DFT results

CuGa2 in Fm-3m, No. 225, (110)-oriented surface, film thickness 4.1 Å | DFT-PBEsol | workfunction 4.49 eV
IrO2 in P42/mnm, (001) surface, 4.7 Å film | DFT (LDA) | workfunction 4.61 eV
CHgSeSi, 2D sheet, +1.5% in-plane biaxial strain | revPBE+D3(BJ) (remark: doubtful) | workfunction 4.09 eV
WTe2 in Pmn21, sheet, 1 layer | DFT (LDA) | workfunction 4.47 eV [measured: WTe2 (Pmn21): work function = 4.9 eV ((001) face, laser ARPES)]